Task: estimate the r²SCAN result for Co3Ni3Cu2 in Pmn21 (2 + 2 superlattice).
Answer: density of states within about 0.4 eV of the Fermi level 0.861 states/eV per atom, spin polarisation near the Fermi level -66.72 % and largest spin moment on one atom 1.909 μB

Q: What does vdW-DF3-opt1 give for Ti6HfAl in P-3m1 (2/2 superlattice)?
A: The calculated band gap is 0.00 eV.

Task: estimate the r²SCAN result for NiCuSn4 in P4/mmm.
Answer: density of states within about 0.4 eV of the Fermi level 0.374 states/eV per atom

Q: What does HSE give for Y2CrFeIn in Pmma (2/2 superlattice)?
A: The energy of formation is 0.45 eV/atom.

Q: What does revM11 give for MgSnO3 in Cmcm?
A: The onset of strong absorption (10 per μm) is 10.29 eV, the reflectance at 589 nm is 5.565 %, the refractive index at 589 nm is 1.617, the extinction coefficient at 589 nm is 0.000, the refractive index at 193 nm is 1.695 and the extinction coefficient at 193 nm is 0.000.

Task: estimate the r²SCAN result for BaCaO4 in Cmme (2/2 superlattice).
Answer: energy of formation -2.07 eV/atom

Task: estimate the r²SCAN result for ZnGeP2 in R3m.
Answer: volume 20.1 Å³/atom
Measurements on ZnGeP2 (I-42d) find a volume of 20.05 Å³/atom (diffraction).

Task: estimate the TASK result for B4 MgS.
Answer: hole mass (harmonic mean over directions) 0.875 m_e

Q: What does HSE12s give for Ni2Zn2Ge in P-3m1?
A: The calculated band gap is 0.00 eV.

Task: estimate the r²SCAN result for Al2SbAs in Cmmm (3 + 3 superlattice).
Answer: median energy of the optical transitions 4.283 eV

Q: What does HSE give for A-type Lu2O3 in P-3m1?
A: The calculated band gap is 5.60 eV.
Experimentally, Lu2O3 (Ia-3) has a band gap of 5.5 eV (optical edge).

Q: What does GGA-PBEsol give for Co2HfGe2 in I4/mmm?
A: The energy of formation is -0.49 eV/atom.

Q: What does HSE give for Cs2AgCuTe2 in P-6m2?
A: The lattice constant a is 4.705 Å, the lattice constant c is 11.34 Å, the density is 5.288 g/cm³, the mean distance to the nearest neighbour is 3.116 Å and the mean distance from Cs to its 12 nearest neighbours is 3.927 Å.

Task: estimate the r²SCAN result for Ir3SiGe in P2/m (1 + 1 superlattice).
Answer: volume 14.8 Å³/atom

Q: What does HSE12 give for MgPtGa in P6_3/mmc?
A: The calculated band gap is 0.00 eV.

Q: What does LDA give for an ultrathin sheet of SiP (bilayer, 0° twist, P atop Si)?
A: The electron affinity is 4.82 eV.